Simulation summary

Compound & Space group & Case & lab value & Method & Remark & Result \\
\hline
2H-AgAlO2 & - & arsenic-for-aluminum substitution, 5.56% As & undoped AgAlO2 (β, cristobalite type): band gap 2.95 eV & r²SCANh & - & calculated widest band gap in the vicinity of the Fermi level 1.727 eV; calculated energy separation between the highest filled and lowest empty states 1.727 eV \\
ordered PbSe0.4Te0.6 & C2/m & lithium-for-lead substitution (next to 6 Se), 1 in 15 & - & BEEF-vdW & - & calculated widest band gap in the vicinity of the Fermi level 0.854 eV; calculated energy separation between the highest filled and lowest empty states 0.000 eV \\
double perovskite Bi2MnNiO6 & P2_1/c & neutral antisite manganese on the nickel sublattice, 40-atom cell & - & HSE06 & doubtful & calculated widest band gap in the vicinity of the Fermi level 0.469 eV \\
half-Heusler ZrIrAs & - & neutral antisite arsenic on the zirconium sublattice, 48-atom cell & - & LDA & - & calculated widest band gap in the vicinity of the Fermi level 0.345 eV; calculated energy separation between the highest filled and lowest empty states 0.000 eV \\
MgAg2SiSSe3 & Cm & Cd substituting for Ag, 1 in 8 & - & PBEsol & - & calculated widest band gap in the vicinity of the Fermi level 0.650 eV; calculated energy separation between the highest filled and lowest empty states 0.000 eV \\
Na2ZnGe2Se6 & Fmmm & - & Na2ZnGe2Se6 (tetragonal): band gap 2.36 eV & r²SCAN & - & calculated widest band gap in the vicinity of the Fermi level 1.731 eV; calculated energy separation between the highest filled and lowest empty states 1.731 eV \\
orthorhombic BeSiN2 & Pna21 & Pt substituting for Be, 1 in 8 & - & HSE06 & - & calculated widest band gap in the vicinity of the Fermi level 2.692 eV; calculated energy separation between the highest filled and lowest empty states 1.522 eV; total magnetization of the cell 2 Bohr magnetons; largest local spin magnetic moment μ_spin 0.950 Bohr magnetons \\
PrTeCl & P4/nmm & - & - & HSEsol & - & calculated widest band gap in the vicinity of the Fermi level 0.888 eV; calculated energy separation between the highest filled and lowest empty states 0.888 eV; largest local spin magnetic moment μ_spin 1.924 Bohr magnetons \\
Y4Al4O11 & Pm & neutral Al vacancy (5-fold site), 38-atom cell & - & PBEsol & - & calculated widest band gap in the vicinity of the Fermi level 1.932 eV; calculated energy separation between the highest filled and lowest empty states 0.701 eV \\
wolframite-type MgMoO4 & - & zirconium-for-molybdenum substitution, 12.5% Zr & MgMoO4 (C2/m): optical gap 4.97 eV (the energy at which the edge's Urbach tails converge, from 100 to 500 K, by optical absorption, on a single crystal) & HSE06 & - & calculated widest band gap in the vicinity of the Fermi level 1.973 eV; calculated energy separation between the highest filled and lowest empty states 0.654 eV; total magnetization of the cell 2 Bohr magnetons; largest local spin magnetic moment μ_spin 0.476 Bohr magnetons \\
ordered AlAs0.125Sb0.875 & P3m1 & tin-for-antimony substitution (site 2 of 7), 1 in 21 & - & HSE06 & - & calculated widest band gap in the vicinity of the Fermi level 0.558 eV; calculated energy separation between the highest filled and lowest empty states 0.000 eV \\
CdInGaO4 & Cm & neutral indium-site vacancy (6-fold site), 28-atom cell & - & SCAN & - & calculated widest band gap in the vicinity of the Fermi level 0.750 eV; calculated energy separation between the highest filled and lowest empty states 0.000 eV \\
Cd5ZnS5Te & P3m1 & neutral Zn interstitial, 36-atom cell & - & r²SCAN & - & calculated widest band gap in the vicinity of the Fermi level 0.405 eV; calculated energy separation between the highest filled and lowest empty states 0.405 eV \\
AgCuAl2Te4 & I-4 & phosphorus-for-tellurium substitution, 1 in 16 & - & HSE06 & doubtful: the cell isn't fully relaxed & calculated widest band gap in the vicinity of the Fermi level 2.039 eV; calculated energy separation between the highest filled and lowest empty states 0.000 eV \\
ordered Sn0.5Si0.5O2 & Cmmm & bismuth-for-silicon substitution, 1 in 4 & - & DD-r²SCANH & doubtful: the run may have ended in a false, metastable or unconverged electronic or spin state & calculated widest band gap in the vicinity of the Fermi level 1.986 eV; calculated energy separation between the highest filled and lowest empty states 0.000 eV; total magnetization of the cell 0.000 Bohr magnetons; largest local spin magnetic moment μ_spin 0.000 Bohr magnetons \\
Li2MgTiO4 & I-4m2 & neutral Li interstitial, 40-atom cell & - & HSE06 & - & calculated widest band gap in the vicinity of the Fermi level 3.304 eV; calculated energy separation between the highest filled and lowest empty states 0.000 eV \\
BaCaZnP2 & Cmc2_1 & - & - & B3PW91 & - & calculated widest band gap in the vicinity of the Fermi level 1.724 eV; calculated energy separation between the highest filled and lowest empty states 1.724 eV \\
La3ScO6 & Cmc2_1 & - & - & HSE06 & - & calculated widest band gap in the vicinity of the Fermi level 5.469 eV; calculated energy separation between the highest filled and lowest empty states 5.469 eV \\
La2MoO6 & I41/acd & - & optical gap 3.65 eV (at an unstated temperature, by reflection spectroscopy, on a powder) & M06-SX & - & calculated widest band gap in the vicinity of the Fermi level 4.265 eV; calculated energy separation between the highest filled and lowest empty states 4.265 eV \\
orthorhombic AgCNS & Pnnm & - & AgCNS (C2/c): band gap 3.4 eV (powder, nanostructure, diffuse reflectance) & HSE12s & - & calculated widest band gap in the vicinity of the Fermi level 3.578 eV; calculated energy separation between the highest filled and lowest empty states 3.578 eV \\
ZnCrPO5 & P-1 & Cu substituting for Zn, 1 in 4 & - & PBEsol & doubtful: this method may have relaxed the cell to another structure than the given one & calculated widest band gap in the vicinity of the Fermi level 0.888 eV; calculated energy separation between the highest filled and lowest empty states 0.082 eV \\
Pb2Bi2S3Po2 & P-3m1 & phosphorus-for-polonium substitution, 1 in 8 & - & vdW-DF-cx & - & calculated widest band gap in the vicinity of the Fermi level 0.382 eV; calculated energy separation between the highest filled and lowest empty states 0.000 eV \\
Na2Ti6O13 & C2/m & Cd substituting for Na, 1 in 4 & undoped Na2Ti6O13 (C2/m): band gap 3.5 eV (powder) & B3LYP & - & calculated widest band gap in the vicinity of the Fermi level 3.299 eV; calculated energy separation between the highest filled and lowest empty states 1.533 eV; total magnetization of the cell 1 Bohr magnetons; largest local spin magnetic moment μ_spin 0.648 Bohr magnetons \\
Ti4Pt3NiGe4 & Amm2 & antimony-for-germanium substitution (next to 4 Pt), 1 in 8 & - & HSE06 & - & calculated widest band gap in the vicinity of the Fermi level 0.853 eV; calculated energy separation between the highest filled and lowest empty states 0.000 eV \\
NaBaGaF6 & P312 & Ag substituting for Na, 1 in 6 & - & HSE06 & - & calculated widest band gap in the vicinity of the Fermi level 5.576 eV; calculated energy separation between the highest filled and lowest empty states 5.576 eV \\
Hg2SnSiP4 & I-4 & - & - & LDA & - & calculated widest band gap in the vicinity of the Fermi level 0.334 eV; calculated energy separation between the highest filled and lowest empty states 0.334 eV \\
ZrSnS4 & P2_1 & vanadium-for-zirconium substitution, 1 in 4 & - & evGW0@r²SCAN & - & calculated widest band gap in the vicinity of the Fermi level 0.992 eV; calculated energy separation between the highest filled and lowest empty states 0.992 eV \\
zinc-blende InP & - & lutetium-for-indium substitution, 1 in 16 & undoped InP (cubic (-43m), F-43m): band gap 1.35 eV & HISS & - & calculated widest band gap in the vicinity of the Fermi level 2.047 eV; calculated energy separation between the highest filled and lowest empty states 2.047 eV \\
Cd4SiSe6 & Cc & - & band gap 1.95 eV (monoclinic) & CAM-B3LYP & - & calculated widest band gap in the vicinity of the Fermi level 4.375 eV; calculated energy separation between the highest filled and lowest empty states 4.375 eV \\
ScIn2Ga2N5 & Cm & neutral antisite indium on the gallium sublattice (site 2 of 2), 30-atom cell & - & LDA & - & calculated widest band gap in the vicinity of the Fermi level 1.067 eV; calculated energy separation between the highest filled and lowest empty states 1.067 eV \\
RbBrCl2 & P63/mmc & neutral Kr interstitial, 32-atom cell & - & r²SCAN & - & calculated widest band gap in the vicinity of the Fermi level 2.704 eV; calculated energy separation between the highest filled and lowest empty states 2.704 eV \\
double perovskite Sr2AlNbO6 & - & barium-for-strontium substitution, 1 in 8 & - & HSE06 & - & calculated widest band gap in the vicinity of the Fermi level 4.603 eV; calculated energy separation between the highest filled and lowest empty states 4.603 eV \\